Computed values

Formula & Space group & Case & Functional & Result & experiment \\
\hline
SnGeO$_{3}$ & R$\bar{3}$ & start: r²SCAN & G0W0@r²SCAN & minimum direct G0W0 band gap (r2SCAN starting point) 4.92 eV; E$_{g}$,dir − E$_{g}$ (G0W0 on r2SCAN) 0.87 eV & - \\
Cs2Cd6As5 & R-3m & - & DFT (r2SCAN) & transport spin polarization (negative if minority spins dominate) 0.0 %; min. plasma freq. over all directions 0.45 eV; ω$_{p}$ (maximum over directions) 1.55 eV; resistivity–mean free path product 72.4 10⁻¹⁶ Ω m²; product of bulk resistivity and mean free path along the most favourable axis 51.6 10⁻¹⁶ Ω m²; ρ$_{0λ}$ along the worst transport axis 374.5 10⁻¹⁶ Ω m² & - \\
PtBaP & P2$_{1}$3 & - & DFT-PBEsol & volume per atom 22.9 Å³/atom & - \\
Hg$_{5}$Li & P$\bar{6}$2m & - & PBEsol with the coupling to phonons & electronic specific heat coefficient γ 7.07 mJ/(mol K²) & - \\
defect chalcopyrite ZnGa2Se4 & I-4 & - & hybrid DFT (HSE06) & computed smallest direct gap 2.57 eV & band gap = 2.2 eV (defect chalcopyrite, 298 K, approximate) \\
3R-RhAgO$_{2}$ & - & - & GW (G0W0@r²SCAN) & computed E$_{gap}$ 1.45 eV & band gap = 1.7 eV (powder, diffuse reflectance) \\
TlSbS$_{2}$ (thallium antimony sulfide) & C2/c & - & a calculation of effective masses (r²SCAN on HSE06's structure, without spin-orbit coupling) & mean hole effective mass m$_{h}$* 0.82 mₑ; m*$_{DOS}$,e 2.19 mₑ; m*$_{e}$ along the lightest axis 0.34 mₑ; heaviest principal electron mass 1.86 mₑ; CB to CB+1 separation ΔE at the CBM k-point 1.23 eV; hole density-of-states effective mass 1.45 mₑ & - \\
YbAuCd & P-62m & - & PET-OMat, Reuss's bound at 300 K, on a structure that the potential relaxed and DFT didn't & Reuss bulk modulus at 300 K from a machine-learning interatomic potential 52.6 GPa & - \\